Simulation summary

DFT (PBE) predicts that SnPb3Te4 (P4/mmm, tetragonal) (-1.2% biaxial strain in the (001) plane) has a hole eff. mass (directional harmonic avg.) of 0.080 mₑ, a strain energy of 3.791 meV per atom and an avg. in-plane stress (+ = tension) of -1.494 GPa.
DFT-LDA predicts that ordered KCl0.5Br0.5 (R-3m, rhombohedral) (+1% biaxial strain in the (0001) plane) has a hole eff. mass (directional harmonic avg.) of 1.398 mₑ, a strain energy of 0.336 meV per atom and an avg. in-plane stress (+ = tension) of 0.247 GPa.
r2SCAN+D3(BJ)-ATM gives Sc2GeSiO7 (Cm, monoclinic) (remark: doubtful) a hole eff. mass (directional harmonic avg.) of 2.938 mₑ.
DFT (PBE) gives MnCu2GeS4 (Pmn2_1, orthorhombic) (remark: doubtful: the gap is so narrow that the bands may be inverted) a hole eff. mass (directional harmonic avg.) of 0.323 mₑ.
SCAN predicts that defect chalcopyrite Ga2CdS4 (I-4, tetragonal) has a hole eff. mass (directional harmonic avg.) of 0.527 mₑ. In experiments on it, the hole mass is 0.59 m_e (single crystal, 10 K, analysis of measured exciton spectra).
GFN1-xTB (tight binding) gives GeSi2N4 (P2_1/m, monoclinic) (+1.5% biaxial strain in the (001) plane) a hole eff. mass (directional harmonic avg.) of 2.087 mₑ, a strain energy of 4.938 meV per atom and an avg. in-plane stress (+ = tension) of 4.412 GPa.
PBE+D3(BJ) predicts that anti-Ruddlesden-Popper Ca4Sb2O (-0.8% biaxial strain in the (001) plane) has a hole eff. mass (directional harmonic avg.) of 0.241 mₑ, a strain energy of 1.235 meV per atom and an avg. in-plane stress (+ = tension) of -1.013 GPa.
DFT (PBE) predicts that spinel MgGa2O4 (Fd-3m) (remark: doubtful) has a hole eff. mass (directional harmonic avg.) of 1.475 mₑ.
DFT (r2SCAN) gives chalcopyrite InAgS2 (I-42d, tetragonal) a hole eff. mass (directional harmonic avg.) of 0.360 mₑ.
DFT (PBE) predicts that TiSiC2 (P3m1) has a hole eff. mass (directional harmonic avg.) of 0.762 mₑ.
DFT (PBE) predicts that SnTi2Ba3O9 (Cmmm, orthorhombic) (+2.4% uniaxial strain along [100], other dimensions held) (remark: doubtful) has a hole eff. mass (directional harmonic avg.) of 1.276 mₑ.
DFT (PBEsol) gives In2GaAlS6 (P-6m2) a hole eff. mass (directional harmonic avg.) of 0.801 mₑ, a VRH shear modulus G of 30.07 GPa, a Young's modulus (Voigt–Reuss–Hill average) of 80.48 GPa, a single-crystal elastic constant C11 of 117.0 GPa and a single-crystal elastic constant C12 of 82.75 GPa.
DFT (PBEsol) predicts that ZrPbO3 (Amm2, orthorhombic) (+1.6% biaxial strain in the (001) plane) has a hole eff. mass (directional harmonic avg.) of 0.599 mₑ, a strain energy of 5.611 meV per atom and an avg. in-plane stress (+ = tension) of 4.048 GPa.
DFT (PBE) predicts that Na2H4NiSe2O10 (P-1) (+2% biaxial strain in the (100) plane, other dimensions held) (remark: doubtful: the differences between the cells may be largely numerical noise or rounding) has a hole eff. mass (directional harmonic avg.) of 7.369 mₑ.
rev-vdW-DF2 gives ordered AlSe0.75S0.25 (P3m1, trigonal) a hole eff. mass (directional harmonic avg.) of 0.445 mₑ.
DFT (PBE) gives LiBS2 (R3m, rhombohedral) (at 4 GPa) a hole eff. mass (directional harmonic avg.) of 0.800 mₑ.